DFT results

With r2SCAN meta-GGA, we obtain for zirconium molybdenum oxide (ZrMo₈O₂₆) (space group P1̄) a calculated band gap of 1.95 eV.
Calculations on InCd₃AsSe₂S (space group Pmm2) with DD-r2SCANH with spin-orbit coupling yield a calculated band gap of 1.30 eV.
With HSE06 hybrid DFT, we obtain for copper beryllium gallium selenide (CuBeGaSe₃) (space group Cm) a calculated band gap of 1.78 eV.
With GW (G0W0 from r2SCAN), we obtain for Ga₅As₅H₅IBr₄ (space group Cm) (start: r²SCAN) a calculated band gap of 2.20 eV.
With r2SCAN0, we obtain for RbYHf2O6 (space group C2/m) a calculated band gap of 6.89 eV.
With HSE06 hybrid DFT, we obtain for Sm2Hg2W3O12(SO4) (space group P1) (remark: 4f levels left out) a calculated band gap of 4.10 eV.
Calculations on LiBe2AlGe4S8Cl8 (space group P1) with r2SCAN meta-GGA yield a calculated band gap of 3.20 eV.
With G0W0 with spin-orbit coupling, we obtain for BeMgTeS (space group R3m) a calculated band gap of 3.43 eV.
With r2SCANh, we obtain for Sc₂Y₂Te₂Se₃S₂ (space group P1̄) a calculated band gap of 0.63 eV.
Calculations on LaSi₃N₅ (space group P2₁2₁2₁) with HSE06 hybrid DFT yield a calculated band gap of 4.72 eV. In experiments on LaSi3N5 (P212121), the optical gap is 4.5 eV (as the onset of absorption, at an unstated temperature, by diffuse reflectance).
Calculations on SrGe₂O₅ (space group P1̄) with r2SCAN meta-GGA yield a calculated band gap of 3.21 eV.
Calculations on GeB4Se4 (space group I-4) with r2SCAN+rVV10 yield a calculated band gap of 1.57 eV.